Computed values

| crystal | symmetry | case | method | result | experiment |
|---|---|---|---|---|---|
| Ni4IrCu9Ga2 | Cmmm | - | r2SCAN+rVV10 | density 10.27 g cm⁻³; formation energy ΔEcp relative to the most competing phases 74 meV per atom; cohesive energy per atom 4.47 eV/atom; DOS(EF) 0.42 per eV per atom | - |
| Li3CuF6 | R-3 | - | a learned potential, on slabs that it relaxed and DFT didn't | average surface energy of the equilibrium crystal shape from slabs relaxed with a machine-learned potential rather than DFT 0.47 J/m²; percentage area of the dominant form in the equilibrium habit, from slabs optimised with a machine-learned interatomic potential and not DFT 49 %; flatness of the Wulff construction from slabs optimized with a machine-learned interatomic potential and not with DFT 1; equilibrium crystal shape (ECS) elongation from MLFF-relaxed slabs without DFT relaxation 1.13; sphericity of the equilibrium crystal shape from slabs relaxed with a machine-learning potential rather than DFT 0.92 | - |
| Ti12Cr3CuC14 | I4/m | NM calculation | r2SCAN | computed band gap Eg 0.00 eV | - |
| LuAl(BO3)2 | R-3 | F dopant on an O site (FO) | r2SCAN, against HSE06's band edges | donor level below the CBM 1.85 eV; acceptor CTL w.r.t. VBM 5.92 eV; depth of the deepest F level 1.85 eV | - |
| Mn2CoSb | P4/nmm | - | r2SCAN | largest local moment 3.76 Bohr magnetons; saturation magnetization 0.38 T; abs((N_↑ − N_↓)/(N_↑ + N_↓)) at EF 51 %; FM stabilisation energy against the most favourable competing order -69 meV per magnetic atom | Mn2CoSb (F-43m): saturation moment per atom = 0.98 μB (polycrystal, 5 K, SQUID) |
| Cu2CdSiSe4 | I-42m | H interstitial defect (H_i) | the study of a defect (r2SCAN, against HSE06's band edges) | defect formation energy for a midgap Fermi level, minimized over the allowed atomic chemical potentials 1.78 eV | - |
| Cs2Cd2AsTeCl | I4mm | - | r2SCAN | bulk elastic modulus 20 GPa | - |
| FeSi6P4 | P1 | - | r2SCAN | density 3.16 g cm⁻³; formation energy ΔEcp relative to the most competing phases 115 meV per atom; cohesive energy per atom 4.30 eV/atom | - |